Calculated properties

crystal & space group & case & method & remark & result & experiment \\
\hline
CaMnF6 & R-3 & - & HSE06 hybrid DFT & - & maximum spin magnetic moment on a single atom 2.646 μB & - \\
Tl$_{2}$SnZn$_{2}$Te$_{4}$ & C2/m, monoclinic & - & PET-OMAD-S (machine-learned potential) & - & formation energy -0.29 eV/atom & - \\
Co$_{2}$HfSi$_{2}$ & I4/mmm, tetragonal & -0.75% isotropic strain within the (100) plane & optB88-vdW & - & density of states within about 0.2 eV of the Fermi energy 0.542 states/eV per atom; strain energy per atom 1.640 meV per atom; mean in-plane stress σ$_{∥}$ (positive = tensile) -2.562 GPa & - \\
RaGa2H6 & R3m & - & HSE06 hybrid DFT & doubtful & m$_{h}$* (harmonic average over directions) 1.260 m_e & - \\
YGaCO & R-3m, rhombohedral & - & HSE06 hybrid DFT & - & formation energy -1.46 eV/atom & - \\
Ba5In & P4/mmm & +1.2% biaxial strain in the (100) plane & r2SCAN meta-GGA & - & density of states within about 0.2 eV of the Fermi energy 1.426 states/eV per atom; strain energy per atom 1.173 meV per atom; mean in-plane stress σ$_{∥}$ (positive = tensile) 0.291 GPa & - \\
A15 Cr$_{3}$Si & - & -2.4% isotropic strain within the (110) plane & GGA-PBEsol & - & cell volume per atom 10.8 Å^3/atom & unstrained Cr3Si (Pm-3n): volume 11.81 Å³/atom (diffraction) \\
Sr$_{3}$Al$_{2}$S$_{6}$ & I4/mmm, tetragonal & - & LAK & - & m$_{h}$* (harmonic average over directions) 0.547 m_e & - \\
MgScPt & I4mm, tetragonal & - & optPBE-vdW & - & incompressibility 82 GPa & - \\
Na$_{2}$SiN$_{2}$ & C2/m, monoclinic & - & GGA-PBEsol & doubtful: it relaxed to a cell whose proportions differ from the given one's by over 8% & incompressibility 42 GPa & - \\
Ba$_{2}$GeO$_{4}$ & Ama2, orthorhombic & - & GGA-PBEsol & - & incompressibility 70 GPa & - \\
TaSnS3Te & P3m1 & - & rVV10 & without LO-TO splitting & top zone-centre optical mode 365 cm⁻¹ & - \\
Y$_{2}$PtAg & Amm2, orthorhombic & - & BEEF-vdW & - & cell volume per atom 23.8 Å^3/atom & - \\
Nb$_{7}$Cr & Cmmm, orthorhombic & - & HSE06 hybrid DFT & - & lowest Γ-point phonon frequency excluding acoustic modes (imaginary reported as negative) 87.18 cm⁻¹ & - \\
CaLiYIn & F-43m, cubic & - & GGA-PBEsol & - & computed E$_{gap}$ 0.00 eV & - \\
ordered Na$_{2}$AgBr$_{1.5}$Cl$_{1.5}$ & Amm2, orthorhombic & - & r2SCAN+D3(BJ)-ATM & - & mean electronic dielectric constant ε$_{∞}$ 3.249; direction-averaged n(0) 1.802 & - \\
Ni$_{3}$SbSn$_{2}$ & P6/mmm, hexagonal & - & r2SCAN meta-GGA & - & ρ$_{0}$ × λ (∥ c) 8.424 10⁻¹⁶ Ω m² & - \\
BaTa2O6 & P-31m & +1.5% biaxial strain in the (11-20) plane & r2SCAN meta-GGA & - & unit-cell parameter a 5.395 Å; lattice parameter c 5.767 Å; calculated density 6.895 g/cc; ⟨d$_{NN}$⟩ 2.071 Å; shortest Ta–neighbor distance in the first coordination shell 1.982 Å; distance from tantalum to the furthest atom in its first coordination sphere 1.995 Å & unstrained BaTa2O6 (hexagonal, P6/mmm): density 7.65 g/cm³ (experimental density) \\
ZrTa3SiGe3Te4 & Cm & - & r2SCAN+D3(BJ) & - & average distance from Si to its 8 nearest neighbors 2.618 Å; average distance from Ge to its 8 nearest neighbors 2.634 Å & - \\
ordered In$_{0.5}$Ga$_{0.5}$SeI & Cm, monoclinic & -1.5% isotropic strain within the (010) plane & DFT-LDA & - & lowest Γ-point phonon frequency excluding acoustic modes (imaginary reported as negative) 29.91 cm⁻¹ & - \\
CsYBiH & P3m1, trigonal & - & DFT-LDA & - & formation energy -0.48 eV/atom & - \\
ordered BaZr$_{0.5}$Ti$_{0.5}$N$_{2}$ & P4mm, tetragonal & - & HSE06 hybrid DFT & - & computed smallest valence-to-conduction band gap at the same k-point 1.953 eV & - \\
Ba4SbCl5 & Immm & - & GGA-PBEsol & - & isotropic shear modulus μ (Hill approximation) 11.90 GPa; polycrystalline Young's modulus (Hill) 31.09 GPa; highest Γ-point phonon frequency of the simulation cell 178.0 cm⁻¹; ν (Hill average) 0.306; polycrystalline P-wave velocity 3.323 km/s; shear sound speed (polycrystalline) 1.757 km/s & - \\
linzhiite (FeSi$_{2}$) & - & - & HSEsol & - & density of states within about 0.2 eV of the Fermi energy 0.310 states/eV per atom; mean carrier speed at the Fermi energy 3.141 10⁵ m/s & - \\
MgGa₂PbN₄ & I4̄2m, #121 & - & r2SCAN meta-GGA & - & elastic-constant Debye temperature T$_{D}$ 471.6 K & - \\
ordered Ga$_{0.5}$Al$_{0.5}$As$_{0.75}$Sb$_{0.25}$ & Cmm2, orthorhombic & - & GGA-PBEsol & - & effective mass of electrons 0.06 m_e & - \\
CoRu$_{3}$ & C2/m, monoclinic & - & r2SCAN meta-GGA & - & lowest Γ-point phonon frequency excluding acoustic modes (imaginary reported as negative) 113.3 cm⁻¹ & - \\
LaZnPO & R-3m, rhombohedral & - & HSE06 hybrid DFT & - & lowest Γ-point phonon frequency excluding acoustic modes (imaginary reported as negative) 78.09 cm⁻¹ & - \\
ScLa2Ga3 & P4/mmm & - & PET-OMat-S (machine-learned potential) & - & incompressibility 58 GPa & - \\
solid hydrogen peroxide (HO) & P41212 & +1.6% biaxial strain in the (110) plane & PET-OMat-S+D3(BJ) (machine-learned potential) & - & cell volume per atom 8.0 Å^3/atom & unstrained HO (P41212): volume 8.24 Å³/atom (diffraction) \\
Ag3NbSeTe3 & R3m & - & r2SCAN meta-GGA & - & effective mass of electrons 1.10 m_e & - \\
Ga$_{2}$Al$_{4}$PNAs$_{4}$ & Cm, monoclinic & +4.5% shear deformation between [001] and [010] & GGA-PBEsol & - & lowest Γ-point phonon frequency excluding acoustic modes (imaginary reported as negative) 72.21 cm⁻¹ & - \\